Calculated properties

| compound | space group | case | expt. | method | remark | result |
|---|---|---|---|---|---|---|
| tetragonal hafnium(IV) oxide | - | (001) plane strained biaxially by +1% | - | DFT-PBEsol | - | strain-induced change in total energy 3.838 meV atom⁻¹; half-trace of the in-plane stress tensor (compression negative) 5.980 GPa |
| rhombohedral ordered Ge₁.₅Sn₁.₅N₄ | R3 | - | - | HSE06@PBE | - | calculated bandgap 1.44 eV |
| As2SeS2 | - | sheet, +2% biaxial strain in its plane | - | RPBE | - | m_h* (harmonic average over directions) 1.055 m_0 |
| trigonal AlGa₂N₃ | P3m1 | uniaxially strained by +3% along [112̄0] | - | LDA (VWN) | - | conduction-band effective mass 0.21 m_0 |
| hexagonal HgS₃Zn₂ | P6₃mc | - | - | Stillinger-Weber (force field) | - | second-order elastic constant C44 21.98 GPa |
| tetragonal Al₇NiPt₂Ru₄ | P4mm | at 4 gigapascals | - | DFT-r2SCAN | - | volume per atom 13.1 Å³/atom |
| orthorhombic Sb₂W | Fdd2 | in the CrSb₂ lattice | - | DFT-PBE | - | calculated bandgap 0.00 eV |
| cubic red copper oxide | Pn3̄m | uniaxially strained by +0.75% along [001] | unstrained Cu2O (cuprite, Pn-3m): band gap = 2.17 eV | HSEsol | - | calculated minimum direct energy gap 1.894 eV |
| trigonal As₃Ga₄In₂N₃ | P3m1 | - | - | PET-OMat-S (machine-learned potential) | - | volume per atom 17.8 Å³/atom |
| 2H-tungsten(IV) sulfide | P6₃/mmc | - | WS2 (single layer, P63/mmc): hole mass = 0.4 m_e (monolayer, film, 110 K, ARPES) | optB88-vdW | - | m_h* (harmonic average over directions) 0.690 m_0 |
| trigonal ordered Ge₀.₂₅Si₀.₇₅ | P3m1 | - | Ge0.25Si0.75 (diamond-type random alloy, Fd-3m): highest zone-centre phonon = 502 cm⁻¹ (film, 300 K, Raman scattering) | DFT (LDA) | without LO-TO splitting | highest optical phonon frequency at Γ 493 1/cm |
| α-elemental bismuth | - | - | bulk modulus = 31.5 GPa (300 K) | DFT-PBE | - | compression modulus 29 GPa |
| rhombohedral InN₂Y | R3̄m | - | - | DFT (LDA) | - | E_f -1.06 eV per atom |
| ZrSn3Se8 | P-3m1 | +3% uniaxial strain along [1-100], other dimensions held | - | PBE+D3(BJ) | - | strain-induced change in total energy 5.908 meV atom⁻¹; uniaxial stress (+ tensile, − compressive) 2.610 GPa |
| thenardite (disodium sulfate) | Fddd | (001) plane strained biaxially by +4.5% | - | DFT-PBEsol | - | conduction-band effective mass 0.53 m_0 |
| D022 Ga₃Ta | - | +2% (001) biaxial strain, out-of-plane dimension fixed | - | DFT (LDA) | - | average DOS within approximately ±0.2 eV of the Fermi level 0.216 states/eV per atom; strain-induced change in total energy 13.43 meV atom⁻¹; half-trace of the in-plane stress tensor (compression negative) 6.961 GPa |
| BaSrHf2O6 | P4/mmm | +3% biaxial strain in the (110) plane, other dimensions held | - | DFT-PBEsol | - | strain-induced change in total energy 29.37 meV atom⁻¹; half-trace of the in-plane stress tensor (compression negative) 10.71 GPa |
| trigonal Al₂LaO₆Sc | P3̄m1 | - | - | DFT-r2SCAN | - | m_h* (harmonic average over directions) 1.742 m_0 |
| tetragonal CS₂Ti₂ | I4/mmm | - | - | PBE+D3(BJ) | - | volume per atom 16.6 Å³/atom |
| hexagonal BrK₁₀N₃ | P6̄m2 | - | - | PET-OMAD-S (machine-learned potential) | without LO-TO splitting | highest optical phonon frequency at Γ 269 1/cm |
| Bi3AsS3 | R3m | - | - | rSCAN | doubtful: it includes the strain energy of another functional's geometry | E_f -0.14 eV per atom |
| orthorhombic AlInPSb | Pmm2 | +4.5% [010]/[100] shear strain | - | DFT-HSE06 | - | calculated bandgap 0.71 eV |
| HfSi2O6 | C2 | - | - | DFT-PBE | - | m_h* (harmonic average over directions) 3.941 m_0 |
| AuAlSb4O12 | P2/m | -0.8% biaxial strain in the (010) plane | - | AM05 | doubtful | average DOS within approximately ±0.4 eV of the Fermi level 0.097 states/eV per atom |